Within GGA-PBEsol, a (10-10)-oriented 2H-AlN surface (13.5 Å thin film) is found to have an electron affinity of 3.0 eV. As measured, AlN (P63mc) has an electron affinity of 1.9 eV. Zn substituting for Hg in CdHgTe2 in P3m1 (1 in 9) was studied in GGA-PBE (remark: doubtful: it includes the strain energy of another functional's geometry), where its substitution energy equals -0.2 eV. Hg substituting for In in LaCu2InO4 in P-1 (1 in 4) was studied in r²SCAN, where its calculated widest gap near the Fermi level equals 1.427 eV and its calculated gap between filled and empty levels equals 0.000 eV. tetragonal perovskite RuSrO3 in I4/mcm, no. 140 was studied in SCAN, where its volume equals 12 Å³/atom. Experimentally, RuSrO3 (Pnma) has a volume of 12.08 Å³/atom (diffraction). A sheet of WRe2S6 was studied in GGA-PBEsol (remark: doubtful: the smearing may have much effect on the result), where its largest spin moment on one atom equals 0.000 μB. A neutral vacant silver site in cuprite-type Ag2O in Pn-3m, no. 224 (48-atom simulation cell, O-rich chemical potentials) was studied in GGA-PBEsol, where its formation energy equals 0.6 eV. Within GGA-PBE, a (110)-oriented zinc-blende ZnSe surface (10.0 Å thin film) is found to have an ionization energy of 5.6 eV. In the lab, it shows an ionisation energy of 6.82 eV ((110) face, photothreshold). Within r²SCAN, neutral interstitial oxygen in Cr2Se3 in R-3, no. 148 (30-site supercell) is found to have a net spin moment of the cell of 0.021 μB and a largest spin moment on one atom of 2.925 μB.